Experiment gives LiAlO2 (P41212) a volume of 10.43 Å³/atom (345 K, diffraction).
Task: estimate the AM05 result for tetragonal LiAlO2 (lithium aluminum oxide) (P41212, No. 92).
Answer: volume 10.6 Å³ per atom

In experiments on LaBr3 (P63/m), the band gap is 5.9 eV.
Task: estimate the r2SCAN meta-GGA result for hexagonal LaBr3 (P63/m).
Answer: computed E_gap 3.54 eV